Computed values

Within EAM (force field), Co4MoTa [#164] is found to have an average volume per atom of 13 Å³/atom.

CuMn2Zr3 [#65] was studied in r²SCAN, where its average volume per atom equals 16 Å³/atom.

AgFe2Ti3 [#123] was studied in LDA, where its average volume per atom equals 13 Å³/atom.

Within r²SCAN, O2Ti [#141] is found to have an average volume per atom of 24 Å³/atom. When O2Ti (P42/mnm) is measured, the volume is 10.39 Å³/atom (diffraction).

Within PET-OMat-S (machine-learned potential), AlMgNbRu [#216] is found to have an average volume per atom of 16 Å³/atom.

Within HSE06, CuAl2-type AgIn2 is found to have an average volume per atom of 23 Å³/atom. When it is measured, the volume is 22.17 Å³/atom (diffraction).

Within WC, BGa3P4 [#38] is found to have an average volume per atom of 18 Å³/atom.

Within PBEsol, CdLi5 [#189] is found to have an average volume per atom of 18 Å³/atom.

In3CdBi [P21/m] was studied in SevenNet-l3i5 (machine-learned potential) (remark: doubtful: it relaxed to a cell whose proportions differ from the given one's by over 8%), where its average volume per atom equals 29 Å³/atom.

Within vdW-DF-C09, AsIn6P4Sb [#21] is found to have an average volume per atom of 28 Å³/atom.

HgSe2Te [#12] was studied in optB88-vdW, where its average volume per atom equals 29 Å³/atom.

Within r²SCAN, Pb4Mg2Se5Te [P-3m1] (+2.4% biaxial strain in the (11-20) plane) is found to have an average volume per atom of 28 Å³/atom.

Within r2SCAN+SOC, L10 AuCu [#123] (under biaxial strain of -4.5% in the (100) plane) is found to have an average volume per atom of 14 Å³/atom. When unstrained AuCu (P4/mmm) is measured, the volume is 14.39 Å³/atom (diffraction).

ordered CuGaSe0.5Te1.5 [#1] was studied in PET-MAD-S 1.6 (machine-learned potential), where its average volume per atom equals 26 Å³/atom.

3R-AlCuO2 was studied in LAK, where its average volume per atom equals 10 Å³/atom. Measurements on AlCuO2 (R-3m) find a volume of 10.04 Å³/atom (diffraction).

Within SevenNet-l3i5 (machine-learned potential), Ge2Si3Sn2 [#160] (under biaxial strain of -1.6% in the (0001) plane) is found to have an average volume per atom of 25 Å³/atom.

ordered FrZn0.5Cd0.5As [#187] (under biaxial strain of +1% in the (0001) plane) was studied in HSE06, where its average volume per atom equals 35 Å³/atom.

B2BaGa2O7 [#63] was studied in HSE06, where its average volume per atom equals 12 Å³/atom. When B2BaGa2O7 (Cmcm) is measured, the volume is 12.36 Å³/atom (diffraction).

Within PET-OMAD-S (machine-learned potential), RuY [#194] is found to have an average volume per atom of 22 Å³/atom.

CH3BCl5NSi [P21/m] was studied in r2SCAN+rVV10, where its average volume per atom equals 18 Å³/atom. As measured, it has a volume of 18.13 Å³/atom (100 K, diffraction).

wurtzite HgSe [P63mc] was studied in AM05, where its average volume per atom equals 30 Å³/atom. In the lab, HgSe (F-43m) shows a volume of 28.15 Å³/atom (diffraction).

Within TM, LiRuNiGa [F-43m] is found to have an average volume per atom of 12 Å³/atom.

Within HSE06, Ni2V3 [#15] is found to have an average volume per atom of 12 Å³/atom.

AuGaNb [#194] was studied in SCAN, where its average volume per atom equals 16 Å³/atom.

Within r2SCAN-L, Cu3P [#221] is found to have an average volume per atom of 21 Å³/atom. Measurements on Cu3P (P63cm) find a volume of 12.61 Å³/atom (diffraction).

Within MACE-MPA-0 (machine-learned potential), CuTa2 [#69] is found to have an average volume per atom of 16 Å³/atom.

Within PBEsol, Zr3Mo5 [Im-3m] is found to have an average volume per atom of 17 Å³/atom.

Pb2S3Sn [#59] was studied in r²SCAN, where its average volume per atom equals 27 Å³/atom.

HfNbS6Sr2 [#123] was studied in optB88-vdW, where its average volume per atom equals 24 Å³/atom.

Pd3Pt3ScY5 [#44] was studied in MACE-MPA-0 (machine-learned potential), where its average volume per atom equals 21 Å³/atom.

NiTa5 [#194] was studied in MACE-MPA-0 (machine-learned potential), where its average volume per atom equals 17 Å³/atom.

Within r²SCAN, CuIO2Sr2 [#166] (under biaxial strain of -1.6% in the (0001) plane) is found to have an average volume per atom of 24 Å³/atom.